Simulation summary

vdW-DF2 run on niobium dioxide (NbO2) (space group C2/m, no. 12) finished: V/N = 14.5 A^3/atom; vs experimental value: NbO2 (I41/a): volume 11.69 Å³/atom (diffraction)
PET-OMat-S (machine-learned potential) run on NdGa3 (space group Pm-3m) finished: V/N = 21.4 A^3/atom
rev-vdW-DF2 run on Mo3WSe8 (space group Pmm2, no. 25), -1.5% equibiaxial strain in (010) finished: V/N = 20.1 A^3/atom
PBEsol run on Tl5Th3 (space group Cmcm, no. 63), -0.5% equibiaxial strain in (001) finished: V/N = 27.3 A^3/atom
CHGNet 0.3.0+D3(BJ) (machine-learned potential) run on Hf2ZrTiO8 (space group I-4), -1.2% biaxial strain in the (100) plane finished: V/N = 10.8 A^3/atom
WC run on SnSi3 (space group P-4m2, no. 115) finished: V/N = 23.6 A^3/atom
MACE-MPA-0 (machine-learned potential) run on lithium tantalate (LiTaO3) (space group C2/c, no. 15), -1% equibiaxial strain in (100) finished: V/N = 12.3 A^3/atom; vs experimental value: unstrained LiTaO3 (R3c): volume 10.56 Å³/atom (diffraction)
MACE-MPA-0 (machine-learned potential) run on Cu2PtCo (space group P2/m, no. 10) finished: V/N = 12.9 A^3/atom
MACE-MPA-0 (machine-learned potential) run on SnHfS4 (space group P-4m2, no. 115) finished: V/N = 22.1 A^3/atom
PET-MAD-S 1.6+D3(BJ) (machine-learned potential) run on Hf3ZrO8 (space group P-42m), -2.4% biaxial strain in the (001) plane finished: V/N = 10.7 A^3/atom
PET-MAD-S 1.6 (machine-learned potential) run on AlTaHfC (space group P-3m1, no. 164), ε_[0001] = +2.4%, uniaxial finished: V/N = 15.4 A^3/atom
r2SCAN run on Ir3LaSi2 (space group P6/mmm, no. 191), at 7.5 GPa finished: V/N = 16.2 A^3/atom
r2SCAN+rVV10 run on beta′-AgMg, at 2 GPa finished: V/N = 17.3 A^3/atom; vs experimental value: AgMg (Pm-3m) at ambient pressure: volume 16.85 Å³/atom (diffraction)
PBE+U run on Rb2SrV2O7 (space group I4/mmm) finished: V/N = 14.1 A^3/atom
rev-vdW-DF2 run on CoN2 (space group P-3m1) finished: V/N = 8.4 A^3/atom
rev-vdW-DF2 run on SnCuO2 (space group P4mm, no. 99) finished: V/N = 15.5 A^3/atom
optB86b-vdW run on HfWTe4 (space group P3m1, no. 156) finished: V/N = 27.5 A^3/atom
PBE run on AlInCdO4 (space group Imma, no. 74), +1.5% equibiaxial strain in (001) finished: V/N = 12.7 A^3/atom
WC run on Sn2Au (space group Fm-3m, no. 225) finished: V/N = 25.0 A^3/atom; vs experimental value: Sn2Au (Pbca): volume 23.72 Å³/atom (diffraction)
PBE run on CdSb2 (space group Pna21, no. 33) finished: V/N = 37.2 A^3/atom
PET-OMat-S (machine-learned potential) run on In2SeS (space group Pmn21, no. 31) finished: V/N = 27.9 A^3/atom
PBEsol run on AlGaIn2Sb4 (space group P-4m2, no. 115), ε_[001] = +1%, uniaxial finished: V/N = 31.7 A^3/atom
r2SCAN run on zinc-blende GaAs (space group F-43m), -1% uniaxial strain along [111] finished: V/N = 22.8 A^3/atom; vs experimental value: unstrained GaAs (F-43m): volume 22.59 Å³/atom (diffraction)
PBEsol run on SiGe (space group P63/mmc, no. 194) finished: V/N = 17.6 A^3/atom